At the DFT-HSE06 level, YTiN (space group P4/nmm) shows a density of states within about 0.2 eV of the Fermi energy of 0.419 states/eV per atom, a shear modulus (VRH average) of 101.6 GPa, an E_Hill of 247.3 GPa, a C11 of 244.6 GPa, a C12 of 88.16 GPa and a C13 of 89.15 GPa.
According to TASK, ordered RbSbS0.5Se1.5 (space group P1, No. 1) has a hole conductivity effective mass (directional harmonic mean) of 2.005 m0.
According to PET-OMat-S (machine-learned potential), CsAlTe2 (space group C2/c) has a volume of 43.7 A^3/atom.
According to rigid-ion Morse (force field), CaAl2O4 (space group P21/m, No. 11) ((001) in-plane biaxial strain of +1.6%, no out-of-plane cell relaxation) (remark: without LO-TO splitting) has a highest phonon wavenumber at q = 0 (without LO–TO splitting) of 816 cm-1.
According to MACE-MPA-0 (machine-learned potential), Ba4CaTe5 (space group R-3m) has a ΔHf of -1.77 eV per atom.
According to DFT (LDA), HfGaAl (space group Imma, No. 74) has a computed energy gap of 0.00 eV.
At the DFT-PBEsol level, 15R-ZnS (space group R3m, No. 160) (+3% biaxial strain parallel to (0001)) (remark: without LO-TO splitting) shows a highest phonon wavenumber at q = 0 (without LO–TO splitting) of 328 cm-1. Experiment gives unstrained ZnS (F-43m) a highest zone-centre phonon of 277 cm⁻¹ (Raman scattering at room temperature).
According to PET-OMat-S (machine-learned potential), Au2SnSb (space group R-3m, No. 166) (remark: doubtful: it relaxed to a cell whose proportions differ from the given one's by over 8%) has a bulk modulus of 70 GPa.
According to DFT-r2SCAN, Heusler TaCo2Al (under uniaxial strain of -1.5% in the [110] direction) has a volume of 12.9 A^3/atom.
According to DFT (LDA), wurtzite MgSe has a volume of 25.3 A^3/atom.
According to optB86b-vdW, SrSbAs (space group Cmcm) (remark: doubtful) has a density of states within about 0.2 eV of the Fermi energy of 0.290 states/eV per atom.
At the HSE12 level, VWRhAu (space group Pmmm, No. 47) shows a volume of 14.5 A^3/atom.
At the DFT-HSE06 level, V8Pt (space group I4/mmm, No. 139) shows a density of states within about 0.2 eV of the Fermi energy of 0.718 states/eV per atom.
According to DFT-r2SCAN, GaPOTeSe2 (space group P1, No. 1) has a ΔHf of -0.67 eV per atom.
According to DD-RSH-CAM, Pb2O3 (space group P21/c, No. 14) has a computed energy gap of 2.38 eV.
According to SevenNet-l3i5 (machine-learned potential), Hf2ZrCN2 (space group P3m1, No. 156) (under uniaxial strain of +1.5% in the [11-20] direction) has a volume of 12.3 A^3/atom.
According to DFT-HSE06, SrScZn4 (space group Pmmm) has a volume of 20.8 A^3/atom.
At the DFT (LDA) level, AlBAs2 (space group P-4m2, No. 115) (keeping the AlBP2 lattice) shows an electron effective mass of 0.39 m0.
According to MACE-MPA-0 (machine-learned potential), Ti2MoTe6 (space group C2/m, No. 12) (remark: doubtful: it includes the strain energy of another functional's geometry) has a ΔHf of -0.53 eV per atom.
At the PET-OMat-S (machine-learned potential) level, Mg6HfO8 (space group Fm-3m, No. 225) shows a shear modulus (VRH average) of 85.32 GPa, an E_Hill of 208.8 GPa, a C11 of 204.9 GPa, a C12 of 86.25 GPa, a C44 of 108.8 GPa and a ν (Hill average) of 0.223.
At the DFT-PBEsol level, MgAl2HfN4 (space group P2/m, No. 10) shows a hole conductivity effective mass (directional harmonic mean) of 0.467 m0, a shear modulus (VRH average) of 164.0 GPa, an E_Hill of 397.5 GPa, a highest phonon frequency at q = 0 for the cell used in the calculation of 725.4 cm-1, a ν (Hill average) of 0.212 and a polycrystalline P-wave velocity of 8.161 km/s.
According to DFT-HSE06, c-BN (ε = +2.4% along [001], all other strain components zero) has a computed energy gap of 5.55 eV. Experiment gives unstrained BN (cubic (zincblende), F-43m) a band gap of 6.0 eV (indirect).
According to DFT-PBEsol, Sr3SeTe2 (space group P-3m1) has a volume of 34.0 A^3/atom.
At the DFT-r2SCAN level, Na3BiS4 (space group I-42m) shows a softest optical mode frequency at q = 0 (negative if unstable) of 63.14 cm-1.
According to DFT-PBEsol, PdSbSe (space group Pmn21, No. 31) has a bulk modulus of 100 GPa.
According to SevenNet-l3i5 (machine-learned potential), TlSbF4 (space group C2, No. 5) (remark: doubtful: it relaxed to a cell whose proportions differ from the given one's by over 8%) has a bulk modulus of 5 GPa.
At the DFT-r2SCAN level, InGa3AsBi3 (space group Amm2, No. 38) (-0.5% biaxial strain parallel to (001)) shows a volume of 30.9 A^3/atom.
At the v2-sregTM level, Ru2Al3 (space group I4/mmm) (+2.25% shear strain between [100] and [001]) shows a density of states within about 0.2 eV of the Fermi energy of 0.265 states/eV per atom.
According to PET-OMat-S (machine-learned potential), Ba3PtAu2P3 (space group R32, No. 155) has a bulk modulus of 64 GPa.
According to DFT-r2SCAN, α-cristobalite SiO2 (space group P41212, No. 92) (under uniaxial strain of +3% in the [001] direction) has a volume of 14.9 A^3/atom. Experiment gives unstrained SiO2 (P41212) a volume of 14.27 Å³/atom (diffraction).
According to evGW0@r2SCAN, CsCl2 (space group C2/m, No. 12) has a computed direct gap Eg,dir of 5.262 eV.
According to DFT-r2SCAN, N2H8AtCl (space group F-43m) (at 6 GPa) has a lattice parameter a of 7.840 Å, a mass density of 3.880 g/cm3, a nearest-neighbor distance averaged over all atoms of 1.253 Å, a shortest center-to-vertex distance in the H coordination polyhedron of 1.030 Å, a longest H bond length in the first coordination shell of 1.032 Å and a relative volume change of -18.02 %.